Calculated properties

HSE06@PBE run on hexagonal ordered W0.5Mo0.5Te2 in P-6m2, +1.5% biaxial strain in the (0001) plane finished: calculated smallest direct gap = 1.336 eV
DFT (PBEsol) run on rhombohedral LaInSc2O6 in R3 finished: energy of formation = -2.99 eV per atom
vdW-DF-cx run on tetragonal TaWCo6 in P4/mmm finished: energy of formation = -0.20 eV per atom
SCAN run on Mn3Sn in P63/mmc, no spin finished: density of states within about 0.2 eV of the Fermi level = 2.219 states/eV per atom
DFT-LDA run on rhombohedral GeSi2N4 in R3m, at 7.5 GPa finished: lattice constant a = 5.506 Å, lattice constant c = 13.56 Å, density = 5.172 g/cm³, mean distance to the nearest neighbour = 1.820 Å, shortest distance from Ge to its first shell of neighbours = 1.824 Å, longest distance from Ge to its first shell of neighbours = 1.945 Å
PBE+U run on rhombohedral EuB2Se4 in R-3 finished: net moment = 1.00 μB per atom
DFT-LDA run on trigonal CoNiTe2 in P-3m1, at 20 GPa finished: density of states within about 0.2 eV of the Fermi level = 0.651 states/eV per atom, mean Fermi velocity = 3.744 10⁵ m/s
PET-OMat-S (machine-learned potential) run on tetragonal HfTaC2 in P4/mmm (remark: without LO-TO splitting) finished: top optical phonon = 625 cm⁻¹
DFT (PBE) run on Sb4Bi3I3 in C2/m finished: volume = 37.9 Å³ per atom
r²SCAN+SOC run on trigonal GaBP2 in P-3m1 finished: density of states within about 0.2 eV of the Fermi level = 0.282 states/eV per atom
DFT (PBE) run on hexagonal HfFeB in P-62m (remark: doubtful: it includes the strain energy of another functional's geometry) finished: energy of formation = -0.59 eV per atom
DFT (PBE) run on tetragonal WReO6 in P4/mmm, at 9 GPa finished: density of states within about 0.2 eV of the Fermi level = 0.165 states/eV per atom
MACE-MPA-0 (machine-learned potential) run on trigonal BaSi2 finished: volume = 25.7 Å³ per atom [expt.: volume = 25.20 Å³/atom (diffraction)]
MACE-MPA-0 (machine-learned potential) run on orthorhombic TaW in Cmmm finished: volume = 17.0 Å³ per atom
GFN1-xTB (tight binding) run on trigonal ordered Si0.5Ge0.5 in P-3m1, +1.2% biaxial strain in the (0001) plane finished: lowest optical phonon at the zone centre (negative if imaginary) = 48.34 cm⁻¹
optB88-vdW run on Sn3S2Se4, free-standing 2D crystal, -0.8% biaxial strain in its plane (remark: doubtful) finished: mean electron mass = 0.34 electron masses
HSEsol run on Bi2Te3, sheet finished: calculated smallest direct gap = 1.704 eV
DFT-LDA run on monoclinic NbSn2Se6 in C2/m finished: density of states within about 0.2 eV of the Fermi level = 0.275 states/eV per atom
DFT (PBE) run on orthorhombic SiC in Pmma finished: volume = 10.9 Å³ per atom [expt.: SiC (R3m): volume = 10.33 Å³/atom (diffraction)]
PET-OMat-S (machine-learned potential) run on trigonal AgLiClBr in P3m1 (remark: without LO-TO splitting) finished: top optical phonon = 325 cm⁻¹
rigid-ion Morse (force field) run on theta-Al2O3 in C2/m finished: volume = 8.9 Å³ per atom [expt.: volume = 9.37 Å³/atom (diffraction)]
LAK run on FeGeSiO6 in P2 finished: net moment = 0.44 μB per atom
r2SCAN meta-GGA run on tetragonal Al2NP in P-4m2, +2.4% biaxial strain in the (110) plane finished: lowest optical phonon at the zone centre (negative if imaginary) = 215.8 cm⁻¹
DFT (PBE) run on orthorhombic KBiHf2O6 in Amm2 finished: hole mass (harmonic mean over directions) = 1.774 m_e
PET-MAD-S 1.6 (machine-learned potential) run on orthorhombic ordered In0.5Al0.5P0.25As0.75 in Pmm2 finished: energy of formation = -0.49 eV per atom
DFT-LDA run on orthorhombic Y3In5N8 in Cmm2, -1.2% biaxial strain in the (001) plane finished: volume = 12.7 Å³ per atom
AM05 run on rhombohedral AlInO3 in R3c, -0.8% biaxial strain in the (0001) plane finished: mean electron mass = 0.29 electron masses
DFT (PBEsol) run on Mn3Fe4Co in C2/m, -2% uniaxial strain along [100] finished: lattice constant a = 7.713 Å, lattice constant b = 5.609 Å, lattice constant c = 5.536 Å, density = 8.621 g/cm³, mean distance to the nearest neighbour = 2.384 Å, shortest distance from Fe to its first shell of neighbours = 2.384 Å
MACE-MPA-0 (machine-learned potential) run on tetragonal ordered Hf0.25Zr0.75SiO in I4mm finished: shear modulus (Hill average) = 98.20 GPa, Young's modulus (Hill average) = 250.7 GPa, elastic constant C11 = 338.7 GPa, elastic constant C12 = 133.0 GPa, elastic constant C13 = 92.84 GPa, elastic constant C33 = 367.1 GPa
DFT (PBEsol) run on tetragonal Mn2As in P4/nmm (remark: doubtful) finished: energy of formation = -0.13 eV per atom
PET-OMat-S (machine-learned potential) run on cubic ordered Sn0.375Si0.625 in P-43m finished: shear modulus (Hill average) = 37.93 GPa, Young's modulus (Hill average) = 94.16 GPa, elastic constant C11 = 97.29 GPa, elastic constant C12 = 42.29 GPa, elastic constant C44 = 47.05 GPa, Poisson's ratio (Hill average) = 0.241
r2SCAN meta-GGA run on Ta2Te5 in I4/mmm (remark: doubtful: it includes the strain energy of another functional's geometry) finished: energy of formation = 0.16 eV per atom